According to r²SCAN+D3(BJ)-ATM, CsVSe2 [C2/c] has a maximum site-projected spin moment of 1.878 μ_B.
At the r²SCAN+rVV10 level, the point defect Al(Ge) in K2MnGeF6 [#148] (on 1 of 4 sublattice sites) shows a maximum site-projected spin moment of 4.396 μ_B.
At the DFT (r2SCAN) level, a (100)-oriented Na3VBr6 surface [#5] (10.1-Å-thick slab) shows a maximum site-projected spin moment of 2.017 μ_B.
According to r²SCAN+rVV10, a (110)-oriented TaRuFeAl surface [#216] (4.2-Å-thick slab) has a maximum site-projected spin moment of 2.403 μ_B.
According to DFT (r2SCAN), Sr2FeNbO6 [#225] (remark: not the ground state) has a maximum site-projected spin moment of 4.064 μ_B.
According to LDA+U, Ba3Hf2MnO9 [#164] has a maximum site-projected spin moment of 2.993 μ_B.
At the HSE06+SOC level, U2O2Cl5 [#65] shows a maximum site-projected spin moment of 1.311 μ_B and a maximum absolute site-resolved orbital moment m_orb of 3.231 μ_B.
At the DFT (LDA) level, the point defect V(Al)^0 (site 3 of 3) in InAl3P3As [#25] (32 atoms/cell) shows a maximum site-projected spin moment of 0.123 μ_B.
At the DFT-PBEsol level, a (001)-oriented layered perovskite K2NiF4 surface (6.5-Å-thick slab) (remark: not the ground state) shows a maximum site-projected spin moment of 1.645 μ_B.
According to HSE06+D3(BJ), a sheet of VPtS2Se2 [C2/m] (2 layers) has a maximum site-projected spin moment of 1.350 μ_B.
At the hybrid DFT (HSE06) level, the point defect F(O) (site 1 of 4) in K2PbO2 [#2] (on 1 of 16 sublattice sites) (remark: doubtful: the result may have an error that comes from the set-up or the analysis) shows a maximum site-projected spin moment of 0.080 μ_B.
At the DFT (r2SCAN) level, the point defect H(i)^0 in TiSiO4 [#216] (24 atoms/cell) (remark: doubtful) shows a maximum site-projected spin moment of 0.922 μ_B.
At the DFT-PBEsol level, the point defect V(Ga)^0 (site 3 of 3) in Ga3Al2N4P [#8] (30 atoms/cell) (remark: doubtful: the result may have an error that comes from the set-up or the analysis) shows a maximum site-projected spin moment of 0.116 μ_B.
According to DFT-PBEsol, a (110)-oriented MoO2 surface [#225] (8.7-Å-thick slab) (remark: doubtful: two programs disagree under PBEsol) has a maximum site-projected spin moment of 1.366 μ_B.
According to DFT (r2SCAN), the point defect Fe(Ni) in Mg3NiO4 [#221] (on 1 of 8 sublattice sites) has a maximum site-projected spin moment of 3.479 μ_B.
According to DFT (r2SCAN), the (11-20) surface of RbCrSe2 [P-3m1] (7.6 Å film) has a maximum site-projected spin moment of 3.281 μ_B.
According to TM, wolframite NiWO4 (remark: not the ground state) has a maximum site-projected spin moment of 1.621 μ_B. Measurements on it find an ordered moment of 2.25 μB (for Ni, by neutron diffraction, on a single crystal).
At the DFT-PBEsol level, BaInVF6 [#156] shows a maximum site-projected spin moment of 1.586 μ_B.
According to DFT-PBEsol, a (001)-oriented NpN surface [#225] (4.8-Å-thick slab) (remark: doubtful: differences from other cells or methods may come from unequal k-meshes, smearings or other settings) has a maximum site-projected spin moment of 2.823 μ_B.
According to DFT (r2SCAN), ZnIrF6 [#148] has a maximum site-projected spin moment of 0.602 μ_B.
At the r²SCAN+rVV10 level, the (010) surface of Sc2MnNiO6 [P21/c] (8.0 Å film) (remark: not the ground state) shows a maximum site-projected spin moment of 2.642 μ_B.
According to DFT-PBEsol, a (10-10)-oriented NiPbF6 surface [#148] (6.0-Å-thick slab) has a maximum site-projected spin moment of 1.659 μ_B.
At the DFT (r2SCAN) level, Eu2SiS4 [#11] shows a maximum site-projected spin moment of 6.925 μ_B.
At the DFT-PBEsol level, a (11-20)-oriented RbRuF6 surface [#166] (11.7-Å-thick slab) shows a maximum site-projected spin moment of 1.721 μ_B.
According to DFT-PBEsol, V4O3F5 [#44] has a maximum site-projected spin moment of 1.914 μ_B.
According to hybrid DFT (HSE06), an isolated sheet of CrPd2O6 [#12] (thickness 1 layer) has a maximum site-projected spin moment of 1.842 μ_B.
According to hybrid DFT (HSE06), the (11-20) surface of InNiO3 [R3c] (5.2 Å film) has a maximum site-projected spin moment of 0.991 μ_B.
At the HSE06+D3 level, CuGeO3 [#12] (remark: not the ground state) shows a maximum site-projected spin moment of 0.740 μ_B.
At the hybrid DFT (HSE06) level, Mn5Fe3 [#65] (remark: doubtful: the result may owe much to the strain of another method's geometry) shows a maximum site-projected spin moment of 3.773 μ_B.
According to HSE12s, a (010) film of Hf4O (about 14 Å thick, with Ti for the outermost Hf) has a maximum site-projected spin moment of 1.191 μ_B.
At the DFT-PBEsol level, the point defect F(O) in AlNbO4 [#216] (on 1 of 16 sublattice sites) (remark: doubtful: differences from other cells or methods may come from unequal k-meshes, smearings or other settings) shows a maximum site-projected spin moment of 0.421 μ_B.
According to DFT-PBEsol, the (11-20) surface of MnSb2O6 [P-31m] (7.8 Å film) has a maximum site-projected spin moment of 4.201 μ_B.